β-gallium oxide [C2/m], +1.2% biaxial strain parallel to (100) | PET-OMat-S (machine-learned potential) | V/N 11 A^3/atom [experimental value: unstrained Ga2O3 (C2/m): volume = 10.44 Å³/atom (273 K, diffraction)]